DFT results

| compound | space group | system | theory | result | measured |
|---|---|---|---|---|---|
| CrFeTeO6 | P-421m | - | r2SCAN+U | calculated band gap E_g 1.79 eV | - |
| Ti8O11 | P1 | - | r2SCAN+U | ΔE_f -2.99 eV/atom | - |
| Eu2ON | P4/mmm | - | r2SCAN | ΔE_f -2.15 eV/atom | - |
| LiCsTe | P4/nmm | - | r2SCANh | calculated direct band gap 3.23 eV; ρ_calc 4.18 g/cm3 | - |
| CaB2O4(I) | - | compare: structure | BEEF-vdW against the same structure | energy above the lower-energy structure in the trial report (BEEF-vdW) -11 meV per atom | - |
| GaVTiN | P-3m1 | - | r2SCAN | ΔE_f -1.09 eV/atom | - |
| ZnB2O4 | Pc | - | PBE | ρ_calc 4.15 g/cm3; E_compound − E_competing phases 55 meV per atom; cohesive energy (E_coh) 5.82 eV/atom | ZnB2O4 (phase not stated): density 4.2 g/cm³ (single crystal) |
| LaB2C2 | P4/mbm | - | r2SCAN | mean atomic volume 11.6 A^3/atom | volume 11.55 Å³/atom (diffraction) |
| CaSiN2 | P41212 | - | HSE06 | calculated band gap E_g 4.35 eV | CaSiN2 (orthorhombic, Pbca): optical gap 4.16 eV (approximate value, diffuse reflection spectrum) |
| ReNiOs2 | Cmcm | - | r2SCAN | mean atomic volume 13.3 A^3/atom | - |
| Zr2CH | P3m1 | - | r2SCAN | compression modulus 155 GPa | - |
| RbTaOF4 | C2/m | - | a learned potential, on a structure that the potential relaxed and DFT didn't | V_MLIP (MLIP-relaxed geometry, not DFT-relaxed) 15.61 A^3/atom; MLIP formation energy (MLIP-relaxed structure, no DFT relaxation) -3.320 eV/atom; energy relative to competing phases from a machine-learning potential, on a geometry optimized with the potential but not with DFT 40 meV per atom | - |
| Ga2InOs | P-421m | - | HSE06 | calculated band gap E_g 0.62 eV | - |
| Bi2AgKO4 | C2/m | - | HSE06 | calculated band gap E_g 2.97 eV | - |
| Eu3LiN2 | P-6m2 | - | r2SCAN | mean atomic volume 22.4 A^3/atom | - |
| Bi4MnTh3N2 | P4/nmm | - | r2SCAN | site magnetic moment (max.) 4.22 μB; μ_0M_s 0.00 T; magnitude of the spin polarization at the Fermi level 0.0 %; energy of the lowest non-ferromagnetic order relative to the ferromagnetic state -270 meV per magnetic atom | - |